DFT results

formula & symmetry & system & method & remark & result & experiment \\
\hline
Al5P4As & I-4, No. 82 & -2.4% uniaxial deformation along [001] & DFT (r2SCAN) & - & volume 20.8 Å³/atom & - \\
rock-salt cadmium telluride & - & - & DFT (PBEsol) & - & density of states within about 0.2 eV of the Fermi level 0.448 states/eV per atom; mean Fermi velocity 5.903 10⁵ m/s & - \\
MnFeCo3Pt3 & R-3m & - & WC & - & density of states within about 0.2 eV of the Fermi level 1.017 states/eV per atom; spin polarisation near the Fermi level -37.21 %; largest spin moment on one atom 2.950 μB & - \\
TiWO5 & I4mm, No. 107 & - & revPBE & - & volume 18.0 Å³/atom & - \\
LiBiTi2O6 & R3, No. 146 & -2% biaxial strain parallel to (0001) & SevenNet-0 (machine-learned potential) & - & energy relative to the unstrained cell 6.857 meV/atom; mean in-plane stress, positive in tension -4.753 GPa & - \\
SnGeTe2 & R-3m, No. 166 & +1.2% biaxial strain parallel to (0001) & MACE-MPA-0 (machine-learned potential) & without LO-TO splitting & highest zone-center phonon 137 cm-1 & - \\
Li8RhO6 & P63cm & - & MACE-MPA-0 (machine-learned potential) & - & volume 9.8 Å³/atom & - \\
MgP2SnS6 & - & sheet & DFT (PBEsol) & - & electron effective mass 0.69 m_e & - \\
Zr3O & P6322, No. 182 & - & DFT-LDA & - & formation energy -1.66 eV/atom & - \\
B1 lanthanum monotelluride & - & - & WC & - & volume 32.7 Å³/atom & volume 33.32 Å³/atom (diffraction) \\
Nb3V3As2 & R32 & +1.6% uniaxial strain along [11-20], other dimensions held & DFT (PBE) & - & energy relative to the unstrained cell 3.296 meV/atom; uniaxial stress, positive in tension 4.475 GPa & - \\
GeS & - & sheet, on the lattice of GeSe & hybrid DFT (HSE06) & - & computed smallest direct gap 2.426 eV & - \\
VSe2 (vanadium diselenide) & P-3m1, No. 164 & - & PBE+D3(BJ) & not the ground state & density of states within about 0.2 eV of the Fermi level 0.653 states/eV per atom; spin polarisation near the Fermi level -0.18 %; largest spin moment on one atom 0.475 μB; Drude plasma energy (mean over directions) 3.448 eV; Drude plasma energy (in the basal plane) 3.951 eV; Drude plasma energy (along c) 2.110 eV & - \\
alpha-Si3N4 & P31c & +3.6% shear strain between [0001] and [1-100] & GFN1-xTB (tight binding) & - & energy relative to the unstrained cell 3.797 meV/atom; shear stress 2.957 GPa & - \\
Ca2BiTaO6 & I4/m, No. 87 & - & DFT (r2SCAN) & - & hole mass (harmonic mean over directions) 0.491 m_e & - \\
InGaSeTe & P-3m1 & -1% biaxial strain in the (0001) plane & PBE+D3(BJ) & - & volume 29.2 Å³/atom & - \\
MoSSe & - & sheet, +3% biaxial strain in its plane & rSCAN & - & electron effective mass 0.42 m_e & - \\
h-MgO & P63/mmc & started as P63/mmc & DFT-LDA & - & volume 10.7 Å³/atom & MgO (Fm-3m): volume 9.34 Å³/atom (diffraction) \\
TaNbN2 & P-6m2 & - & PET-OMAD-S (machine-learned potential) & - & volume 10.7 Å³/atom & - \\
Cu10Hg2Sb4S13 & I-42m, No. 121 & +2% biaxial strain parallel to (001) & SevenNet-l3i5+D3(BJ) (machine-learned potential) & - & energy relative to the unstrained cell 2.763 meV/atom; mean in-plane stress, positive in tension 1.145 GPa & - \\
InSc2AlN4 & P2/m, No. 10 & - & PET-OMAD-S (machine-learned potential) & - & volume 10.8 Å³/atom & - \\
Zn2SeTe & R3m, No. 160 & - & DFT (PBEsol) & - & shear modulus (Hill average) 25.82 GPa; Young's modulus (Hill average) 67.22 GPa; elastic constant C11 96.28 GPa; elastic constant C12 38.71 GPa; elastic constant C13 33.64 GPa & - \\
AuInSn & Cm, No. 8 & +1% biaxial strain parallel to (001) & DFT (PBEsol) & - & density of states within about 0.2 eV of the Fermi level 0.327 states/eV per atom; energy relative to the unstrained cell 1.391 meV/atom; mean in-plane stress, positive in tension 0.917 GPa & - \\
In3Al3N5P & P3m1, No. 156 & +0.8% biaxial strain parallel to (0001) & DFT (r2SCAN) & - & lattice constant a 3.408 Å; lattice constant c 17.06 Å; density 5.094 g/cm³; mean distance to the nearest neighbour 2.010 Å; shortest distance from P to its first shell of neighbours 2.417 Å; longest distance from P to its first shell of neighbours 2.550 Å & - \\